According to r2SCAN+U, VCrLiF₆ (P3̄1c) has an energy of formation of -3.1 eV per atom.

At the r2SCAN+rVV10 level, VAgP₂Se₆ (C2) shows a density of 4.90 g/cm³, an energy above competing phases of -19 meV/atom and a cohesive energy of 3.52 eV/atom.

According to HSE, CsK2Lu3O6 (C2/m) has a calculated band gap of 4.6 eV.

According to r²SCAN, Ca2RhIrO6 (C2/m) has a volume of 11 Å³ per atom.

According to r2SCAN+D3, Sc₂CuS₃Cl (R3̄m) has a volume of 20 Å³ per atom.

According to r²SCAN, CaCo4Be2B2 (P-4) has an energy of formation of -0.1 eV per atom.

According to r2SCAN+rVV10, RbGeBr3 (R3m) has a volume of 34 Å³ per atom. Experimentally, RbGeBr3 (Pna21) has a volume of 34.80 Å³/atom (diffraction).

According to HSE, Ti₂La₃O₄N₃ (I4̄m2) has a volume of 13 Å³ per atom.

At the GGA-PBEsol level, AgBS₃ (P2₁/c) shows an energy of formation of -0.3 eV per atom.

At the r2SCAN+rVV10 level, Nb₂CrS₄ (Cc) shows a density of 5.03 g/cm³, an energy above competing phases of 47 meV/atom, a cohesive energy of 5.46 eV/atom and a states at Fermi level of 0.20 per eV per atom.

At the r2SCAN+rVV10 level, CuYCsSe₃ (Cmcm) shows a volume of 29 Å³ per atom.

According to GGA-PBE, strontium thioaluminate (Cccm) has a volume of 24 Å³ per atom.

At the r²SCAN level, Ti₃CoBa₄O₁₁ (P4/mmm) shows a net moment of 0.0 μB per atom.

According to GGA-PBEsol, ordered Rb₀.₄Na₀.₆N₃ (P1̄) has a volume of 17 Å³ per atom.

At the GGA-PBE level, Co₂TiMg (Fm3̄m) shows an energy of formation of -0.2 eV per atom.

According to r²SCAN, RuCrO₄ (Cmmm) has a net moment of 0.0 μB per atom.

At the r²SCAN level, CdCs₂GeCl₆ (Fm3̄m) shows a volume of 29 Å³ per atom.

According to HSE, Si₃P₅H₇ (P1) has a calculated least direct gap of 4.01 eV.

According to r²SCAN, sodium hydroxide (Cmcm) has a net moment of 0.0 μB per atom.

At the r²SCAN level, OsTc₂C (P3m1) shows a volume of 12 Å³ per atom.

At the r²SCAN level, Au₂Li₂Si (C2/m) shows an energy of formation of -0.4 eV per atom.

At the r2SCAN+rVV10 level, BaZrF6 (P63/m) shows an energy of formation of -4.1 eV per atom.

According to HSE, AlKTe₂ (I4/mcm) has a calculated least direct gap of 2.57 eV.

According to r2SCAN+rVV10, Mo₃N₄S₇Cl₄ (P1) has a volume of 23 Å³ per atom.